First-principles data

Task: estimate the PET-MAD-S 1.6 (machine-learned potential) result for ScGeInTe4 (I-4m2).
Answer: heat of formation -0.53 eV/atom

Task: estimate the GGA-PBE result for LaAgTi2O6 (#123).
Answer: heat of formation -2.71 eV/atom

Q: What does MACE-MPA-0 (machine-learned potential) give for FeAl2B6 (#12)?
A: The heat of formation is -0.05 eV/atom.

Task: estimate the revPBE result for spinel zinc indate (remark: doubtful: it includes the strain energy of another functional's geometry).
Answer: heat of formation -1.36 eV/atom

Q: What does r²SCAN give for Hf3TaSi8 (#21)?
A: The heat of formation is -0.47 eV/atom.

Task: estimate the GGA-PBEsol result for ZrWMo2S8 (Pmm2) (remark: doubtful: it includes the strain energy of another functional's geometry).
Answer: heat of formation -1.00 eV/atom

Q: What does optB86b-vdW give for NbSi4C3Ge2 (#156) (remark: doubtful: it includes the strain energy of another functional's geometry)?
A: The heat of formation is 0.09 eV/atom.

Task: estimate the GGA-PBE result for K2La2Hf3O10 (#139).
Answer: heat of formation -3.19 eV/atom

Task: estimate the DFT-LDA result for WMoS2Te2 (#187).
Answer: heat of formation -0.58 eV/atom

Task: estimate the PBE+D3(BJ) result for B2NP (#187).
Answer: heat of formation 0.16 eV/atom

Task: estimate the GGA-PBE result for ordered CdSe0.2Te0.8 (#160) (remark: doubtful: it includes the strain energy of another functional's geometry).
Answer: heat of formation -0.47 eV/atom

Q: What does GGA-PBE give for Ba2RuSnO6 (P4/mmm)?
A: The heat of formation is -1.93 eV/atom.

Q: What does GGA-PBE give for Ga6PAs2Sb3 (#6)?
A: The heat of formation is -0.23 eV/atom.

Q: What does PET-OMAD-S (machine-learned potential) give for PbCdS2 (Cm) (remark: doubtful: it includes the strain energy of another functional's geometry)?
A: The heat of formation is -0.40 eV/atom.

Task: estimate the PW91 result for Zr3GeO8 (P-4m2) (remark: doubtful: it includes the strain energy of another functional's geometry).
Answer: heat of formation -2.99 eV/atom

Q: What does rVV10 give for cubic lead titanate (started as Pm-3m)?
A: The heat of formation is -2.54 eV/atom.
In experiments on PbTiO3 (P4mm), the formation enthalpy is -1191 kJ/mol (single crystal, 298 K, Knudsen effusion mass spectrometry with DSC heat capacities).

Q: What does r²SCAN give for Sn2SbTaO6 (#87) (remark: doubtful: it includes the strain energy of another functional's geometry)?
A: The heat of formation is -1.64 eV/atom.

Task: estimate the GGA-PBE result for AuAlO3 (#15).
Answer: heat of formation -1.30 eV/atom

Q: What does GGA-PBE give for Y2CoBiAs (#194)?
A: The heat of formation is -0.75 eV/atom.

Task: estimate the GGA-PBEsol result for Ag3InGa2C3 (#189).
Answer: heat of formation 0.67 eV/atom

Task: estimate the PET-MAD-S 1.6 (machine-learned potential) result for CsYCdN2 (#115).
Answer: heat of formation -0.49 eV/atom

Task: estimate the PET-OMAD-S (machine-learned potential) result for HfZr (Cmmm).
Answer: heat of formation 0.09 eV/atom

Q: What does MACE-MPA-0 (machine-learned potential) give for Pb2HfSnO6 (#107)?
A: The heat of formation is -2.13 eV/atom.

Q: What does r²SCAN give for BaSrHfGeO6 (F-43m)?
A: The heat of formation is -3.12 eV/atom.